formula & space group & case & method & remark & result & measured \\
\hline
pyrite-type PbO$_2$ & Pa$\bar{3}$, cubic & -1% biaxial strain in the (001) plane & MACE-MPA-0 (machine-learned potential) & - & energy relative to the unstrained cell 1.865 meV/atom; mean in-plane stress, positive in tension -2.225 GPa & - \\
SnMoSe$_4$ & Cm, monoclinic & - & SCAN & doubtful: it includes the strain energy of another functional's geometry & energy of formation -0.23 eV per atom & - \\
1T-HfTe2 & P-3m1 & +2.25% shear strain between [1-100] and [11-20] & HSE06+D3(BJ) & doubtful: the k-mesh, or the interpolation on it, may be too coarse & density of states within about 0.2 eV of the Fermi level 0.094 states/eV per atom & - \\
Cd$_2$SeTe & P$\bar{4}$m2, tetragonal & +3% uniaxial strain along [100] & Stillinger-Weber (force field) & - & volume 31.1 Å³ per atom & - \\
SiCl$_3$ & R$\bar{3}$, rhombohedral & -2.4% biaxial strain in the (0001) plane & HSE06+D3 & - & mean electron mass 1.54 electron masses & - \\
C$_2$H$_3$N & P2$_1$/c, monoclinic & at 6 GPa & rVV10 & without LO-TO splitting & top optical phonon 3089 cm⁻¹ & C2H3N (P21/c) at ambient pressure: highest zone-centre phonon 3000 cm⁻¹ (81 K, infrared transmission) \\
CaAuGa3 & I4mm & - & DFT (PBEsol) & - & density 7.581 g/cm³; mean distance to the nearest neighbour 2.679 Å; lattice constant a 4.161 Å; lattice constant c 11.29 Å; mean distance from the Ga site to its first shell of neighbours 2.729 Å & - \\
Ni$_2$AuZn & I4/mmm, tetragonal & - & r2SCAN-L & - & energy of formation -0.06 eV per atom & - \\
LiAgGaBO$_4$ & I$\bar{4}$, tetragonal & - & DFT (PBEsol) & - & calculated band gap 1.17 eV & - \\
MnNi$_5$ & P$\bar{6}$2m, hexagonal & -2.25% biaxial strain in the (0001) plane, other dimensions held & r2SCAN meta-GGA & doubtful & energy relative to the unstrained cell 17.35 meV/atom; mean in-plane stress, positive in tension -12.02 GPa & - \\
Pb$_2$ScO$_3$F & P4/nmm, tetragonal & - & GW (G0W0 from r2SCAN) & - & calculated band gap 2.78 eV & - \\
InSbF6 & R-3 & - & HSE06 hybrid DFT & - & volume 17.6 Å³ per atom & - \\